1. Ni$_{7}$RhV$_{8}$ (Imm2): r2SCAN density 7.963 g/cm³, mean distance to the nearest neighbour 2.471 Å, lattice constant a 6.016 Å, lattice constant b 10.27 Å, lattice constant c 6.222 Å, mean distance from Rh to its 13 nearest neighbours 2.655 Å
2. FeNbRu$_{2}$(1 1 0) slab (P4/mmm), 8.8-Å-thick slab: LDA (VWN) magnetic moment 0.9 μB per atom
3. In$_{3}$LiNa$_{2}$Nb$_{3}$Rh$_{3}$ (Imm2): HSE06 mean distance from Na to its 8 nearest neighbours 2.794 Å
4. Cl$_{2}$KTl (R$\bar{3}$m), neutral H interstitial, 28-atom host supercell: r2SCAN (remark: doubtful) largest spin moment on one atom 0.731 μB
5. Ba$_{3}$Mg$_{4}$Zn$_{4}$ (I$\bar{4}$2m), neutral Zn vacancy, 33-atom host supercell: rev-vdW-DF2 density of states within about 0.4 eV of the Fermi level 0.784 states/eV per atom
6. LiORb(0 1 0) slab (Pnma), 8.7-Å-thick slab: PBEsol electron affinity 1.3 eV
7. HNSr (Cmcm): HISS theoretical band gap 3.0 eV
8. Ag$_{2}$Cl$_{6}$MnPb(11$\bar{2}$0) slab (R$\bar{3}$), 13.3-Å-thick slab: r2SCAN+rVV10 (remark: doubtful: the result may have an error that comes from the set-up or the analysis) largest spin moment on one atom 4.559 μB
9. CuGaSi$_{2}$Sr (I$\bar{4}$m2), neutral Cu antisite on the Si site, relative to the pure elements, supercell of 25 atoms: r2SCAN+D4 formation energy 0.0 eV
10. MoNNb (P4/nmm), neutral Mo vacancy, relative to the pure elements, supercell of 24 atoms: PET-MAD-S 1.6 (machine-learned potential) formation energy 3.2 eV
11. half-Heusler NiSbTi, substitutional Pb on the Sb site, substituted fraction x = 1/8: HSE06 density of states within about 0.4 eV of the Fermi level 0.624 states/eV per atom
12. Ga$_{2}$HfN$_{2}$V$_{3}$ (P3m1): r2SCAN density of states within about 0.4 eV of the Fermi level 0.652 states/eV per atom
13. LuSi$_{4}$Y$_{3}$ (Cm): r2SCAN density of states within about 0.4 eV of the Fermi level 0.532 states/eV per atom, shear modulus (Hill average) 67.00 GPa, Young's modulus (Hill average) 161.4 GPa, Poisson's ratio (Hill average) 0.204, longitudinal speed of sound in a polycrystal 5.786 km/s, transverse speed of sound in a polycrystal 3.527 km/s
14. I$_{6}$KLaNa$_{2}$ (R3): PBEsol volume 42 Å³ per atom
15. C$_{4}$SiTi$_{2}$W (Pm): SOGGA density of states within about 0.4 eV of the Fermi level 0.358 states/eV per atom
16. Hf3GaN (Cmcm), (110) surface, 9.5 Å film: HISS (remark: doubtful: it includes the strain energy of another functional's geometry) surface energy 2.4 J/m²
17. Bi2AlGa(11-20) (R3m, No. 160), 11.2 Å slab: LDA (remark: doubtful: it includes the strain energy of another functional's geometry) surface energy 0.5 J/m²
18. Ba2CuGa7 (Cmm2), In substituting for Ga (site 2 of 5), 1 in 21: r2SCAN substitution energy 0.2 eV
19. β-indium monoselenide: r2SCAN+rVV10 theoretical smallest direct gap 0.840 eV; vs experimental value: band gap 1.34 eV (as the energy of the lowest free exciton, at 17 K, by optical absorption, on a single crystal)
20. In$_{2}$Te(0 1 0) slab (Cmcm), 6.5-Å-thick slab: r2SCAN work function 4.5 eV
21. Ca$_{2}$FeO$_{6}$Pb (P2$_{1}$/c): r2SCAN (remark: not the ground state) theoretical gap between filled and empty levels 0.164 eV
22. Ag$_{2}$SeTe$_{2}$ (P$\bar{1}$), neutral H interstitial, relative to the pure elements, supercell of 30 atoms: r2SCAN (remark: doubtful: it includes the strain energy of another functional's geometry) formation energy 0.6 eV
23. TiW(1 1 0) slab (Cmme), 3.9-Å-thick slab: BEEF-vdW (remark: doubtful: it includes the strain energy of another functional's geometry) surface energy 2.8 J/m²
24. BiS$_{2}$Sc, (010)-oriented slab, t$_{film}$ ≈ 7 Å, surface ∥ parent {11-20}_hex, La replacing the outermost Sc: vdW-DF-cx (remark: doubtful: the cells may differ in a second way, such as a distortion that only some of them made, so their differences needn't come from the stated change) electron affinity 2.7 eV
25. Ca$_{5}$MnP$_{4}$ (Cm): PBEsol (remark: not the ground state) largest spin moment on one atom 3.832 μB
26. GaIr$_{3}$Zn$_{2}$ (Cmmm): r2SCAN lattice constant a 4.259 Å, lattice constant b 12.78 Å, lattice constant c 6.025 Å, density 15.74 g/cm³, mean distance to the nearest neighbour 2.593 Å, shortest distance between two atoms 2.577 Å
27. Pd$_{16}$Se$_{7}$ (I$\bar{4}$3m): r2SCAN density of states within about 0.4 eV of the Fermi level 0.567 states/eV per atom
28. AgCu$_{2}$Pd$_{3}$Ta$_{2}$ (I4/mmm): PBEsol volume 15 Å³ per atom
29. V2PdCu (P4/mmm), neutral Cu vacancy, 32-atom cell, from the pure elements: AM05 (remark: doubtful: it includes the strain energy of another functional's geometry) formation energy 2.2 eV
30. TiCu2Al (Fm-3m), Ge substituting for Ti, 1 in 8: r2SCAN lattice constant a 5.988 Å, mean distance from the doped site to its 8 nearest neighbours 2.548 Å, change in volume per atom 0.361 %
31. Pd5Sn (Cmme), (110) surface, 6.8 Å film: r2SCAN theoretical band gap 0.0 eV
32. Cd2GeAs4 (Pnma): r2SCAN+rVV10 (remark: doubtful: it includes the strain energy of another functional's geometry) formation energy -0.1 eV per atom